Calculated properties

Crystal & Symmetry & Case & Theory & Remark & Result & experiment \\
\hline
Li$_{2}$Mg$_{4}$O$_{5}$ & P$\bar{3}$m1 & - & an optimally tuned hybrid (PBE-based) & - & calculated excess of the least direct gap over the band gap, by the optimally tuned hybrid 0.00 eV; tuned share of exact exchange at short range 35.8 %; spread of the Wannier function that it's tuned on 0.87 Å² & - \\
post-perovskite MgGeO3 & Cmcm & - & HSE06 hybrid DFT & - & calculated band gap 4.73 eV & MgGeO3 (Pbca): optical gap = 5.68 eV (polycrystal, 295 K, diffuse reflectance) \\
LiAu$_{2}$ & Fd$\bar{3}$m & - & r2SCAN meta-GGA & - & calculated band gap 0.00 eV & - \\
SrZn2 & Imma & - & r2SCAN meta-GGA & - & formation energy -0.25 eV/atom & - \\
ordered Hf$_{0.5}$Ti$_{0.5}$O$_{2}$ & Pnc2 & - & HSE06 hybrid DFT & - & calculated least direct gap 4.87 eV & - \\
K$_{2}$NaB$_{3}$O$_{6}$ & C2/c & - & r2SCAN meta-GGA & - & static dielectric constant 5.7 & - \\
SrPd & Cmcm & - & r²SCAN, for the best-conducting or the mean polarisation & above a zero of ε1 at 0.52 eV that is too damped to count & energy of the lowest plasmon for the best-conducting or the mean polarisation 6.37 eV & - \\
NaTl$_{4}$ & I4/mmm & - & r2SCAN meta-GGA & - & density 8.45 g/cm³; cohesive energy 1.86 eV/atom; states at Fermi level 0.432 per eV per atom & - \\
BaIrIn$_{4}$ & Pmma & - & r2SCAN meta-GGA & - & volume 25.6 Å³/atom & volume = 25.03 Å³/atom (273 K, diffraction) \\
cesium thorate & Cmc2$_{1}$ & - & r2SCAN meta-GGA & - & volume 25.3 Å³/atom & - \\
tetradymite-type Sb$_{2}$Te$_{2}$Se & - & - & rev-vdW-DF2 & - & volume 30.9 Å³/atom & volume = 30.32 Å³/atom (302 K, diffraction) \\
NaCaSb & P6$_{3}$/mmc & - & r²SCAN+rVV10 & - & density 3.67 g/cm³; energy above competing phases 14 meV/atom; cohesive energy 2.99 eV/atom & - \\
As1 Ca2 Cl5 Ge1 & P3m1 & - & r²SCAN+rVV10 & - & electrons' least distance to the next band, among the states near their edge 2.71 eV; holes' least distance to the next band, among the states near their edge 0.00 eV; mean electron mass within the layers 0.10 mₑ & - \\
WMo2B2 & P4/mbm & - & r2SCAN meta-GGA & - & volume 11.4 Å³/atom & - \\
LiZnSb & F-43m & - & r2SCAN meta-GGA & - & density 5.28 g/cm³; cohesive energy 2.32 eV/atom & LiZnSb (GaGeLi type, P63mc): density = 5.222 g/cm³ \\
Cs$_{2}$SnTe$_{5}$ & I4/mcm & temperature: 300 & r2SCAN meta-GGA & - & share of the heat-carrying phonons' scattering that is by four-phonon collisions at 300 K by the Boltzmann equation in r2SCAN 16 %; free path beyond which half of the heat is carried at 300 K by the Boltzmann equation in r2SCAN 6.9 nm & - \\
lead bromofluoride & P$\bar{6}$m2 & - & r2SCAN meta-GGA & - & density 7.28 g/cm³; energy above competing phases 71 meV/atom; cohesive energy 3.46 eV/atom & - \\
SrPdH$_{3}$ & Pm$\bar{3}$m & - & anisotropic Eliashberg theory in PBEsol & - & superconducting temperature by anisotropic Eliashberg theory 0.0 K & - \\
TiTeSe & P2$_{1}$/m & - & r2SCAN meta-GGA & - & lowest plasma frequency of any direction 0.53 eV; highest plasma frequency of any direction 2.07 eV; root-mean-square Fermi velocity 3.30 10⁵ m/s; resistivity times mean free path 69.4 10⁻¹⁶ Ω m²; resistivity times mean free path, along the best axis 49.4 10⁻¹⁶ Ω m²; resistivity times mean free path, along the worst axis 329.0 10⁻¹⁶ Ω m² & - \\
RbScSi & P4/nmm & - & r2SCAN meta-GGA & - & net magnetic moment 0.00 μB/atom & - \\
BiCl$_{2}$F & P2$_{1}$/m & - & DD-r²SCANH with spin-orbit coupling & - & calculated band gap 4.05 eV & - \\
Pb$_{2}$Ti$_{3}$O$_{8}$ & C2/m & - & HSE06 hybrid DFT & - & calculated least direct gap 3.00 eV & - \\
calcite-type InBO3 & R-3c & - & r2SCAN meta-GGA & - & electronic permittivity 3.42; lowest optical vibration at Γ 155 cm⁻¹; highest vibration at Γ, with the longitudinal shift 1388 cm⁻¹ & - \\
thortveitite-type indium germanate & C2/m & - & r2SCAN meta-GGA & - & density 5.66 g/cm³; energy above competing phases -4 meV/atom; cohesive energy 4.79 eV/atom & - \\